Simulation summary

| formula | symmetry | system | lab value | theory | result |
|---|---|---|---|---|---|
| CsCl-type TaMo | - | - | - | DFT-PBEsol | volume 16.3 Å³ per atom |
| TiVNbCo$_{9}$ | P4mm | - | - | DFT-PBEsol | density of states within about 0.4 eV of the Fermi level 1.173 states/eV per atom |
| KLuS$_{2}$ (potassium lutetium sulfide) | R$\bar{3}$m | - | volume 24.61 Å³/atom (301 K, diffraction) | DFT-PBE | volume 25.2 Å³ per atom |
| ordered In$_{0.25}$Ga$_{0.75}$N | Pm | - | - | DFT-PBE | mean electron effective mass 0.10 electron masses |
| NbWC | P4/nmm | - | - | DFT-PBEsol | formation energy -0.40 eV per atom |
| Ni$_{2}$In$_{3}$ | P$\bar{3}$m1 | under biaxial strain of +1% in the (11$\bar{2}$0) plane | unstrained Ni2In3 (P-3m1): volume 17.65 Å³/atom (diffraction) | DFT-PBEsol | volume 17.4 Å³ per atom |
| Ga$_{5}$AlN$_{6}$ | R3 | - | - | TPSS | hole mass (harmonic mean over directions) 0.444 m_e |
| orthorhombic silicon disulfide | - | - | - | GW (G0W0@PBE) | calculated smallest direct gap 5.008 eV |
| WSi$_{2}$ (tungsten disilicide) | P6/mmm | - | - | DFT (LDA) | density of states within about 0.2 eV of the Fermi level 0.428 states/eV per atom; mean Fermi velocity 8.343 10⁵ m/s |
| ordered CdS$_{0.5}$Se$_{0.5}$ | Pmn2$_{1}$ | in the Sn$_{2}$SSe lattice | - | hybrid DFT (HSE06) | calculated smallest direct gap 1.036 eV |
| CrTaS$_{4}$ | P$\bar{6}$m2 | under biaxial strain of +4.5% in the (0001) plane, other dimensions fixed | - | DFT-PBE | calculated band gap 0.00 eV |
| zincblende aluminum phosphide | F$\bar{4}$3m | strained +1.5% in shear between [110] and [001] | unstrained AlP (F-43m): smallest direct gap 3.6 eV (298 K) | GW (G0W0@PBE) | calculated smallest direct gap 4.012 eV |
| Li4ZrTiSi2O10 | P4mm | +2.4% biaxial strain in the (001) plane | - | PET-OMat-S (machine-learned potential) | volume 11.0 Å³ per atom |
| ordered RuGe$_{0.5}$Si$_{0.5}$ | Pmn2$_{1}$ | - | - | DFT-PBE | volume 14.3 Å³ per atom |
| In$_{6}$WO$_{12}$ | R$\bar{3}$ | uniaxially strained by +1% along [1$\bar{1}$00] | - | DFT (r2SCAN) | energy relative to the unstrained cell 0.546 meV/atom; uniaxial stress, positive in tension 1.588 GPa |
| TaTiRu$_{2}$ | P4/mmm | under biaxial strain of -3% in the (100) plane | - | MACE-MPA-0 (machine-learned potential) | volume 14.9 Å³ per atom |